DFT results

compound & space group & system & theory & remark & result & experiment \\
\hline
Al₅Ga & P-3m1, trigonal & - & PBEsol & - & calculated band gap 0.0 eV & - \\
MgNb2Si2 & P4/mbm & - & HSE06 & - & formation energy -0.5 eV/atom & - \\
Ti₃CN₂ & I4/mmm, tetragonal & - & r2SCAN & - & volume 10 Å³/atom & - \\
Fe₂SrPAs & I4mm, tetragonal & - & PET-OMat-S (machine-learned potential) & - & volume 17 Å³/atom & - \\
K2HfCl2I4 & C2/m & -2.4% uniaxial strain along [001] & RS-DDH & - & calculated smallest direct gap 3.968 eV & - \\
ordered Al₀.₅In₀.₅P & Cm, monoclinic & - & B3LYP & - & calculated band gap 2.8 eV & Al0.5In0.5P (zincblende random alloy, F-43m): smallest direct gap 2.6 eV (film, low-temperature optical absorption) \\
W₅Nb₃ & Im-3m, cubic & - & PBEsol & - & lowest optical phonon at the zone centre (negative if imaginary) 143.7 cm⁻¹ & - \\
ZnRh₂Ir & I-4m2, tetragonal & - & LAK & - & density of states within about 0.2 eV of the Fermi level 0.645 states/eV per atom; mean Fermi velocity 3.750 10⁵ m/s & - \\
As₂SSe₂ & R-3m, rhombohedral & - & rev-vdW-DF2 & - & electron effective mass 0.12 m_e & - \\
MgNb2Ni3 & P4/mmm & +0.8% biaxial strain in the (001) plane & HSE06 & - & calculated band gap 0.0 eV & - \\
ordered Ge₀.₅Si₀.₅S₂ & I-4, tetragonal & - & PBEsol & - & formation energy -0.5 eV/atom & - \\
KYSeTe & R3m & - & HSE06+BSE & - & binding energy of the lowest direct exciton 0.507 eV; energy of the lowest bright exciton 2.567 eV & - \\
Ca₂Ge₄As₃P & Pm, monoclinic & - & r2SCAN+rVV10 & - & bulk modulus 57 GPa & - \\
Rb3ScAl2Sb3H3 & R3 & - & PBEsol & doubtful & hole mass (harmonic mean over directions) 1.068 m_e & - \\
K2Ag2ThS4 & C2/m & - & PBEsol & - & shear modulus (Hill average) 18.29 GPa; Young's modulus (Hill average) 47.30 GPa; Poisson's ratio (Hill average) 0.293; longitudinal speed of sound in a polycrystal 3.543 km/s; transverse speed of sound in a polycrystal 1.917 km/s & - \\
chalcopyrite magnesium silicon diphosphide & - & uniaxial strain ∥ [100]: +2% & r2SCAN & - & calculated smallest direct gap 1.534 eV & unstrained MgSiP2 (chalcopyrite, I-42d): band gap 2.34 eV (UV-vis-NIR transmittance) \\
MnTiBa₂O₆ & Fm-3m, cubic & - & PBEsol & not the ground state & shear modulus (Hill average) 116.8 GPa; Young's modulus (Hill average) 288.3 GPa; elastic constant C11 312.0 GPa; elastic constant C12 115.5 GPa; elastic constant C44 131.1 GPa; largest spin moment on one atom 2.436 μB & - \\
AgGaI4 & I-4 & - & M06-SX & - & calculated band gap 3.7 eV & - \\
TaZr2W3C3 & P3m1 & - & HSE06 & - & calculated band gap 0.0 eV & - \\
GeSiO4 & Cc & - & SevenNet-l3i5 (machine-learned potential) & - & formation energy -2.2 eV/atom & - \\
GaBrI2 & P-1 & - & r2SCAN+D3(BJ) & - & calculated smallest direct gap 2.502 eV & - \\
RuSc₂PbO₆ & R3, rhombohedral & - & r2SCAN & - & lowest optical phonon at the zone centre (negative if imaginary) -581.3 cm⁻¹ & - \\
TiHfSi₄C₆ & Cm, monoclinic & - & r2SCAN & - & mean distance from the Ti site to its 4 nearest neighbours 2.054 Å & - \\
Na₂K₂CsH₅ & C2/m, monoclinic & - & HSE06 & - & formation energy -0.2 eV/atom & - \\